double perovskite LuBa₂SbO₆ by r2SCAN meta-GGA -> cell volume per atom 15 Å³ per atom
MoTiHg₃O₂F₈ in No. 1 by r2SCAN meta-GGA -> cell volume per atom 18 Å³ per atom
PdTe2 in Pa-3, no spin by r2SCAN meta-GGA -> cell volume per atom 25 Å³ per atom; vs observed: PdTe2 (P-3m1): volume 23.90 Å³/atom (113 K, diffraction)
BaI₄ in No. 63 by r2SCAN+rVV10 -> net magnetic moment μ 0.0 Bohr magnetons per atom
CaSiF₆ in No. 148 by r2SCAN meta-GGA (remark: without LO-TO splitting) -> maximum zone-center phonon frequency (no LO-TO splitting) 725 cm-1
cubic Y₂O₃ by HSE06 hybrid DFT -> calculated smallest direct band-gap energy Eg,dir 5.68 eV; vs observed: band gap 5.6 eV (approximate value)
α-WNbLiO₆ by r2SCAN meta-GGA -> static k value 236
AgScS2 in Pnma by HSE06 hybrid DFT -> calculated smallest direct band-gap energy Eg,dir 2.58 eV
SnPb₅Na₂ in No. 123 by PET-OMAD, harmonic (on a structure that the potential relaxed and DFT didn't) -> lowest Γ-point optical phonon frequency from a machine-learned potential (negative if imaginary) 35 cm-1, MLIP highest zone-center phonon frequency without the non-analytical correction 150 cm-1, phonon ω_min over cell-doubling q (ML potential, < 0 if imaginary) 21 cm-1, most negative phonon frequency (MLIP, 0 if no imaginary modes) 0 cm-1, highest phonon wavenumber calculated with a machine-learning force field 153 cm-1, first moment of the normalised phonon DOS from a machine-learned potential 74 cm-1
PbLi₁₀Si₂O₁₀ in No. 12 by r2SCAN meta-GGA -> conduction-band effective mass 1.40 m0
CdTlF₃ in No. 221 by HSE06 hybrid DFT -> formation energy per atom -2.1 eV per atom
NiMnGdB₆ in No. 44 by r2SCAN meta-GGA -> formation energy per atom -0.5 eV per atom
TlRb₂H₃S₃ in No. 8 by HSE06 hybrid DFT -> cell volume per atom 26 Å³ per atom
CdGe₅Te₆ in No. 8 by r2SCAN+rVV10 -> formation energy per atom -0.1 eV per atom
ErPO₄ in No. 141 by PBEsol, at 300 K with vibrations -> vibrationally corrected PBEsol equilibrium volume at 300 K 11.67 Å³ per atom; vs observed: volume 11.73 Å³/atom (diffraction)
Na8HfMo6O24 in P21/c by r2SCAN, of the electrons alone, at long wavelengths -> real part of the refractive index 1.711, optical anisotropy Δn 0.042